First-principles data

Al3 Bi1 O6 (Pm) | SevenNet-l3i5 (machine-learned potential) | minimum optical phonon frequency ω_min at the Γ point (imaginary modes negative) 41.49 1/cm
Cs2InAgCl6 double perovskite (Fm-3m), on the lattice of Cs2GdAgCl6 | DFT (PBEsol) | average nearest-neighbor distance 2.819 Å | mean distance d_avg of the 6 nearest atoms from the In site 2.563 Å
CdZn4S5 (R3m) | DFT (PBEsol) | calculated minimum direct band gap 1.536 eV; vs measured: CdZn4S5 (alloy, F-43m): band gap 3.25 eV (film, 190 nm, optical absorption)
MnSiS3, sheet, on the lattice of ZnSiS3 | DFT-LDA (remark: doubtful) | work function 4.76 eV
Ba3 O9 Sn1 Ti2 (P4/mmm), +1.6% biaxial strain parallel to (100) | DFT (PBE) | elastic strain energy 5.784 meV atom⁻¹ | mean in-plane stress (negative in compression) 4.399 GPa
ZrMoGeSi3 (Amm2), on the lattice of WMoGeSi3 | DFT (PBEsol) | electronic density of states near the Fermi level (within about 0.2 eV) 0.369 states/eV per atom
P1 Pd1 Te1 (Cm), +1% uniaxial deformation along [100] | DFT-LDA | distance from Te to its farthest first-shell neighbor 2.772 Å | strain averaged over the two transverse directions -0.397 %
K2 O6 Sb1 Ta1 (P4/mmm) | PET-MAD-S 1.6 (machine-learned potential) | B0 177 GPa
Ni1 Pt1 Si2 (Pmc21), (010) plane strained biaxially by +2%, remaining dimensions unchanged | DFT-LDA | electronic density of states near the Fermi level (within about 0.2 eV) 0.242 states/eV per atom | elastic strain energy 13.79 meV atom⁻¹ | mean in-plane stress (negative in compression) 8.122 GPa
1T-titanium disulphide (P-3m1), (0001) plane strained biaxially by +2%, remaining dimensions unchanged | rev-vdW-DF2 | elastic strain energy 6.424 meV atom⁻¹ | mean in-plane stress (negative in compression) 2.955 GPa
Li3 Mn1 Ni2 O6 (C2/m) | DFT (r2SCAN) | net magnetic moment μ 0.50 μB/atom
Sn4S7Se (P3m1), +4.5% uniaxial strain along [0001] | PBE+D3(BJ) | mh* (harmonic average over directions) 0.500 m_0 | elastic strain energy 3.222 meV atom⁻¹ | σ (uniaxial, tension positive) 0.966 GPa